Computed values

compound  space group  case  method  remark  computed lowest direct bandgap [eV]  experiment
Li2Ca2PAs  Pmm2  -  DFT (PBE)  -  0.392  -
cadmium(II) sulfide  P63mc  -  DFT-LDA  -  0.809  CdS (sphalerite, F-43m): band gap = 2.42 eV (298 K)
CuInTe2  -  sheet  DFT (PBEsol)  -  0.601  -
rutile-type silicon(IV) oxide  -  +2.4% shear strain between [001] and [100]  GW (G0W0 from PBE)  -  7.533  unstrained SiO2 (P42/mnm): optical gap = 8.75 eV (single crystal, 290 K, optical absorption threshold)
AlVSe4  I-4  -  DFT (PBE)  -  0.776  -
Ga6Te3Se2S  -  atomically thin sheet, +3% biaxial strain in its plane  HSE06@PBE  -  1.831  -
w-boron nitride  P63mc  +2.4% uniaxial strain along [1-100]  HSE06@PBE  -  9.367  BN (hexagonal (layered), P63/mmc): smallest direct gap = 6.42 eV (film, 300 K, photocurrent excitation spectroscopy)
Ta2O5  I4/mmm  at 2 GPa  HSE06@PBE  -  3.498  Ta2O5 (Amm2) at ambient pressure: band gap = 4.0 eV (powder, diffuse reflectance)
rock salt calcia  Fm-3m  -  DFT (PBEsol)  -  3.899  smallest direct gap = 6.88 eV (NaCl structure, 2 K, at X)
InGa2As3  P3m1  -  r²SCAN0  -  1.586  -
AlBN2  P3m1  -3.6% biaxial strain in the (0001) plane, other dimensions held  HSE06@PBE  -  6.648  -
InAlO3  R32  +1% biaxial strain in the (0001) plane  revPBE+D3(BJ)  -  2.518  -
LiNbO3  C2/m  -0.5% biaxial strain in the (001) plane  HSE06@PBE  -  5.586  unstrained LiNbO3 (R3c): smallest direct gap = 4.0 eV (single crystal, 298 K, direct transition)
cubic perovskite lead metastannate  -  at 3 GPa  BLYP  -  1.875  PbSnO3 (Fd-3m) at ambient pressure: band gap = 2.8 eV (powder, UV-vis diffuse reflectance)
InGaN2  P3m1  -  mBJ  -  1.210  In0.5Ga0.5N (alloy, wurtzite, P63mc): band gap = 1.75 eV (film, 295 K, optical absorption)
HfSnO4  R-3m  -  LDA+U  -  2.704  -
PbSnO2  -  atomically thin sheet, +1% biaxial strain in its plane  LAK  -  2.653  -
orthorhombic MgSiN2  Pna21  +3.6% shear strain between [001] and [010]  PBE+D3(BJ)  -  4.540  MgSiN2 (Pna21): smallest direct gap = 6.35 eV (film, optical transmittance)
Pb2ZnF6  Immm  -  GLLB-SC  -  6.760  -
WMoO6  P21  -  DFT (PBEsol)  doubtful  1.247  -
3R-MoS2  R3m  +0.75% shear strain between [0001] and [11-20]  HSE06@PBE  -  2.275  -
γ-tin difluoride  P41212  +2% biaxial strain in the (001) plane  PBE0@PBE  -  5.594  -
Cd3HgTe4  Cm  -  r2SCAN meta-GGA  -  0.747  Cd0.75Hg0.25Te (alloy, F-43m): optical gap = 1.03 eV (film, electrodeposited, annealed at 300 C, optical absorption)
GaB2As3  Imm2  +0.5% biaxial strain in the (001) plane  HSE06@PBE  -  1.527  -